According to rev-vdW-DF2, Te4 V1 Zr1 (P-3m1, #164) (1 + 1 superlattice) has a magnetic moment of 0.20 Bohr magnetons per atom.
According to DFT (PBEsol), Mn3 O1 Ti3 (P31m, #157) (1 + 1 superlattice) has a magnetic moment of 1.06 Bohr magnetons per atom.
At the SOGGA level, hexagonal close-packed Ni shows a magnetic moment of 0.64 Bohr magnetons per atom. Experiment gives Ni (Fm-3m) a saturation moment per atom of 0.6 μB (bulk value).
At the TASK level, Co1 Ni1 Pt4 (P4/mmm, #123) (1 + 1 superlattice) shows a magnetic moment of 0.78 Bohr magnetons per atom.
According to DFT (PBEsol), Cu1 Ni3 (C2/m, #12) has a magnetic moment of 0.37 Bohr magnetons per atom.
At the r2SCAN+rVV10 level, Cu1 Fe1 O4 Sr2 (C2/m, #12) (2 + 2 superlattice) (remark: not the ground state) shows a magnetic moment of 0.38 Bohr magnetons per atom.
At the DFT-LDA level, Co2PdNi3 (P3m1) shows a magnetic moment of 0.92 Bohr magnetons per atom.
According to r2SCAN meta-GGA, Co4 Mn1 Nb1 (F-43m, #216) (1 + 1 superlattice) has a magnetic moment of 1.53 Bohr magnetons per atom.
According to DFT (PBEsol), Ge1 Nd1 Re1 (P4/nmm, #129) has a magnetic moment of 1.14 Bohr magnetons per atom.
According to DFT (PBEsol), CoIrNiPtCu6 (P1) (2 + 2 superlattice) has a magnetic moment of 0.17 Bohr magnetons per atom.
According to r2SCAN meta-GGA, Co1 In1 Pd1 Ti1 (P4/nmm, #129) has a magnetic moment of 0.20 Bohr magnetons per atom.
At the PBEsol+SOC level, Eu1 K1 O2 (R-3m, #166) shows a magnetic moment of 1.49 Bohr magnetons per atom.
At the HSE12s level, NpAl2 (P6/mmm) shows a magnetic moment of 1.54 Bohr magnetons per atom. As measured, NpAl2 (Fd-3m) has a saturation moment per atom of 0.4033 μB (bulk magnetization).
At the DFT (PBEsol) level, Fe3 W1 Zr2 (R-3m, #166) shows a magnetic moment of 0.26 Bohr magnetons per atom.
According to DFT (PBEsol), Al1 Co4 Fe2 Ga1 (P4/mmm, #123) (1 + 1 superlattice) has a magnetic moment of 1.24 Bohr magnetons per atom.
At the MS0 level, Al2 Cu4 Mn1 Zn1 (P4/mmm, #123) shows a magnetic moment of 0.47 Bohr magnetons per atom.
At the DFT (PBEsol) level, Mo1 Pt3 (Pm-3m, #221) shows a magnetic moment of 0.43 Bohr magnetons per atom.
According to DFT-LDA, Mn2Co2SiGe (P-6m2) (1 + 1 superlattice) has a magnetic moment of 0.80 Bohr magnetons per atom.
According to mBEEF, Au2Ti (Cmcm) has a magnetic moment of 0.37 Bohr magnetons per atom.
According to r2SCAN0, CrMnO4 (Cmcm) (remark: not the ground state) has a magnetic moment of 0.83 Bohr magnetons per atom. Experiment gives Mn0.5Cr0.5O2 (alloy, orthorhombically distorted rutile, CaCl2 type, Pnnm) a saturation moment per atom of 0.107 μB.
According to SOGGA, Co1 Cu1 Ni1 Sn1 (Pm, #6) (2 + 2 superlattice) has a magnetic moment of 0.06 Bohr magnetons per atom.
According to AM05, MnCoRu4Sb2 (P4/mmm) (1 + 1 superlattice) has a magnetic moment of 0.75 Bohr magnetons per atom.
According to r2SCAN+SOC, NiPtAuZn (P4/mmm) (2 + 2 superlattice) has a magnetic moment of 0.16 Bohr magnetons per atom.
According to vdW-DF, C1 Co1 Fe1 (P2/m, #10) (1 + 1 superlattice) has a magnetic moment of 0.51 Bohr magnetons per atom.
According to r2SCAN meta-GGA, V2Cr2GaSnC2 (P3m1) (1 + 1 superlattice) has a magnetic moment of 0.59 Bohr magnetons per atom.
According to DFT (PBEsol), Cr1 Fe1 Pt2 (Pmm2, #25) (remark: not the ground state; doubtful) has a magnetic moment of 0.50 Bohr magnetons per atom.
According to DFT-LDA, Te2 V1 (P-3m1, #164) has a magnetic moment of 0.31 Bohr magnetons per atom.
At the rev-vdW-DF2 level, ZrTaNbMoS8 (Pm) (2 + 2 superlattice) shows a magnetic moment of 0.04 Bohr magnetons per atom.
According to WC, Co1 Ir1 Mn2 Pt4 (P4/mmm, #123) (1 + 1 superlattice) has a magnetic moment of 1.03 Bohr magnetons per atom.
According to HSE06 hybrid DFT, Cr1 Cu1 Te2 (R-3m, #166) has a magnetic moment of 0.75 Bohr magnetons per atom.
According to DFT-LDA, Co1 Mn1 Zn2 (P4/mmm, #123) has a magnetic moment of 1.03 Bohr magnetons per atom.
According to HSE06 hybrid DFT, Co8N (Fm-3m) has a magnetic moment of 1.54 Bohr magnetons per atom.